Calculated properties

At the r²SCAN level, AlBN2 (P-4m2) (at 10 GPa) shows a mean atomic volume of 7.8 Å³ per atom.

At the PET-OMAD-S (machine-learned potential) level, cotunnite (PbCl₂) shows a mean atomic volume of 25.6 Å³ per atom. When PbCl2 (Pnma) is measured, the volume is 25.91 Å³/atom (diffraction).

According to r²SCAN, Ca3Cd2P4 (C2/m) has a mean atomic volume of 22.3 Å³ per atom.

At the HSE level, CsMgCuSe2 (Cmme) shows a mean atomic volume of 29.6 Å³ per atom.

According to GGA-PBEsol, Zn₂AlBiO₆ (R3) has a mean atomic volume of 10.8 Å³ per atom.

At the GGA-PBEsol level, Ir4N (Pm-3m) shows a mean atomic volume of 13.0 Å³ per atom.

At the LDA level, TiO₂ (P3₂21) shows a mean atomic volume of 19.2 Å³ per atom. In the lab, TiO2 (P42/mnm) shows a volume of 10.41 Å³/atom (diffraction).

According to r²SCAN, Cr2IrRh (P4/mmm) has a mean atomic volume of 12.7 Å³ per atom.

At the MACE-MPA-0 (machine-learned potential) level, ordered Sn₀.₅Ge₀.₅ (P3̄m1) shows a mean atomic volume of 29.6 Å³ per atom.

At the LAK level, TiAl₂ (Cmmm) shows a mean atomic volume of 16.0 Å³ per atom. Experiment gives it a volume of 16.09 Å³/atom (diffraction).

At the GFN1-xTB (tight binding) level, ordered GaP₀.₂₅As₀.₇₅ (Pm) shows a mean atomic volume of 23.6 Å³ per atom.

At the PET-OMAD-S (machine-learned potential) level, Cd₂PbSe₂S₂ (Fmm2) shows a mean atomic volume of 27.5 Å³ per atom.

According to r²SCAN, RuRh₂Zn (P4/mmm) has a mean atomic volume of 13.5 Å³ per atom.

At the PET-OMAD-S (machine-learned potential) level, Mo₂WAl₉ (Fmmm) shows a mean atomic volume of 14.9 Å³ per atom.

According to MACE-MPA-0 (machine-learned potential), TiVSi2 (Immm) has a mean atomic volume of 13.7 Å³ per atom.

According to PET-OMAD-S+D3(BJ) (machine-learned potential), Ga₂Te₂Se (Cm) has a mean atomic volume of 26.5 Å³ per atom.

According to BEEF-vdW, TiMoCu2 (Imm2) has a mean atomic volume of 14.3 Å³ per atom.

According to r²SCAN, NaAg₃TiS₄ (P4̄3m) has a mean atomic volume of 24.3 Å³ per atom.

At the GGA-PBEsol level, Al₆P₅As (P4̄m2) (+0.8% uniaxial strain along [001]) shows a mean atomic volume of 20.9 Å³ per atom.

According to r2SCAN+D4, MgBe₂SeS₂ (Cc) (+1.2% uniaxial strain along [001]) has a mean atomic volume of 17.8 Å³ per atom.

According to r²SCAN, HgScAu₂Si₂ (P6̄m2) (+4.5% biaxial strain in the (0001) plane) has a mean atomic volume of 19.3 Å³ per atom.

At the r²SCAN level, CaMg₂NSb (P4/mmm) shows a mean atomic volume of 18.6 Å³ per atom.

According to r2SCAN+D3(BJ), AgCuScAlS4 (I-4) has a mean atomic volume of 20.6 Å³ per atom.

According to r2SCAN+SOC, PtPd₆Ag (Fm3̄m) has a mean atomic volume of 15.2 Å³ per atom.

At the mBEEF level, MgPb₃SnTe₅ (R3m) shows a mean atomic volume of 32.1 Å³ per atom.

At the GGA-PBEsol level, Cd₂Mg₂SSe₃ (Amm2) shows a mean atomic volume of 26.2 Å³ per atom.

At the HSE level, AlFeO₃ (Amm2) (remark: not the ground state; doubtful) shows a mean atomic volume of 10.8 Å³ per atom. As measured, AlFeO3 (Pna21) has a volume of 9.82 Å³/atom (30 K, diffraction).

At the vdW-DF level, V₅Zn (Cmmm) shows a mean atomic volume of 14.1 Å³ per atom.

According to GGA-PBEsol, wurtzite CdSe (P6₃mc) (-2.25% uniaxial strain along [11-20]) has a mean atomic volume of 27.9 Å³ per atom. As measured, unstrained CdSe (P63mc) has a volume of 28.05 Å³/atom (diffraction).

At the HISS+SOC level, MgZn₃S₂Te₂ (Pm) shows a mean atomic volume of 24.6 Å³ per atom.

According to r2SCAN+D3(BJ), NiSe₂ (P3̄m1) (-1.2% biaxial strain in the (0001) plane) has a mean atomic volume of 17.8 Å³ per atom. Experimentally, unstrained NiSe2 (Pa-3) has a volume of 17.65 Å³/atom (diffraction).

According to HSE, Ga₄BAs₅ (R3m) has a mean atomic volume of 21.1 Å³ per atom.